With PBEsol, we obtain for Ba2TiSnO6 (P4/mmm) a lattice constant a of 5.723 Å, a lattice constant c of 4.067 Å, a density of 6.698 g/cm³, a mean distance to the nearest neighbour of 2.166 Å and a mean distance from Ba to its 12 nearest neighbours of 2.867 Å.

With PBEsol, we obtain for LaMn2Si2 (1 0 1) (I4/mmm) (film 3.7 angstroms in thickness) a mean distance to the nearest neighbour of 2.475 Å, a distance between the film's outermost nuclei of 2.793 Å and a shortest distance between two atoms of 2.325 Å.

Calculations on Na2BrCl (P4/mmm) with PBEsol yield a shear modulus (Hill average) of 13.64 GPa, a Young's modulus (Hill average) of 34.39 GPa, a highest zone-centre vibration of the computed cell of 181.4 cm⁻¹, an energy of mixing from NaBr and NaCl in the Fm-3m structure of 11.82 meV/atom, a Poisson's ratio (Hill average) of 0.261 and a longitudinal speed of sound in a polycrystal of 3.883 km/s.

With GFN1-xTB (tight binding), we obtain for CSi3 (P-4m2) a volume of 16.0 Å³/atom.

Calculations on TiO2-B with Buckingham (force field) yield a volume of 11.9 Å³/atom. When TiO2 (P42/mnm) is measured, the volume is 10.41 Å³/atom (diffraction).

With PBE, we obtain for a freestanding sheet of WTe2 (Pmn2_1) (1-layer-thick film) a work function of 4.34 eV. When WTe2 (Pmn21) is measured, the work function is 4.9 eV ((001) face, laser ARPES).

Calculations on the (010) surface of Fe3Co (Cmmm) (4.0 Å film) with LDA (remark: doubtful: it includes the strain energy of another functional's geometry) yield a surface energy of 2.82 J/m2.

With SevenNet-0 (machine-learned potential), we obtain for the neutral O interstitial in NaLi3S2 (Fd-3m) (pure-element reservoirs, 24-atom supercell) a formation energy of 0.07 eV.

With PBEsol, we obtain for the neutral N self-interstitial in Nb3CN2 (P-6m2) (24 atoms/cell) a largest shift of a host atom of 0.415 Å.

With r2SCAN, we obtain for a neutral vacant As site (next to 3 Al and 1 Ga) in GaAlNAs (P3m1) (32 atoms/cell) a density of states within about 0.4 eV of the Fermi level of 0.122 states/eV per atom.

Calculations on CuBiSCl2 (1 0 0) (Cmcm) (film 6.0 angstroms in thickness) with PBE yield a surface energy of 0.25 J/m2.

With r2SCAN, we obtain for Sr2RuNbO6 (I4/m) a density of states within about 0.4 eV of the Fermi level of 0.251 states/eV per atom, a spin polarisation near the Fermi level of -89.68 % and a largest spin moment on one atom of 0.625 μB.

Calculations on a freestanding sheet of HfTiS2Se2 (P2/m) (1-layer-thick film) with PET-OMat-S (machine-learned potential) (remark: doubtful: it includes the strain energy of another functional's geometry) yield a formation energy of -1.33 eV/atom.

Calculations on α-WP2 (1 1 0) (film 8.7 angstroms in thickness) with LDA (remark: doubtful: it includes the strain energy of another functional's geometry) yield a surface energy of 1.80 J/m2.

With PBEsol, we obtain for α-NaHg a computed band gap of 0.00 eV.

With LDA, we obtain for alpha-MoO3 (Pnma) a computed band gap of 1.28 eV. In experiments on it, the band gap is 3.1 eV (α).

With PW91, we obtain for substitutional As on the Si site (next to 2 Nb, 4 Si and 2 Ti) in Ti3NbSi8 (Amm2) (12.5% As-doped) a density of states within about 0.4 eV of the Fermi level of 0.432 states/eV per atom.

With MACE-MPA-0 (machine-learned potential), we obtain for Mg4SnPbP4 (I-42m) a highest zone-centre vibration of the computed cell of 261.2 cm⁻¹.

With PBE, we obtain for ZrWC (11-20) (P3m1) (film 7.9 angstroms in thickness) a mean distance to the nearest neighbour of 2.120 Å, a distance between the film's outermost nuclei of 6.492 Å and a shortest distance between two atoms of 1.998 Å.

With PBEsol, we obtain for GaNbO4 (0 1 0) (Cmmm) (film 10.0 angstroms in thickness) a surface energy of 0.36 J/m2.

With PBEsol, we obtain for a neutral vacant Nb site in NbWC2 (P-6m2) (32 atoms/cell) a density of states within about 0.4 eV of the Fermi level of 0.229 states/eV per atom.

With r2SCAN0, we obtain for neutral Al on the Sb site (next to 3 Al and 1 Ga) in Ga2Al3As3Sb2 (P1) (30 atoms/cell) (remark: doubtful) a net spin moment of the cell of 0.000 μB.

With MACE-MPA-0 (machine-learned potential), we obtain for HfMoN2 (P-6m2) (remark: doubtful: it relaxed to a cell whose proportions differ from the given one's by over 8%) a volume of 10.9 Å³/atom.

With LDA, we obtain for substitutional Ga on the Sn site in SnSi2CGe2 (P3m1) (1-in-4 replacement) a lattice constant a of 3.720 Å, a lattice constant c of 9.289 Å, a mean distance from the doped site to its 3 nearest neighbours of 2.160 Å and a change in volume per atom of -2.228 %.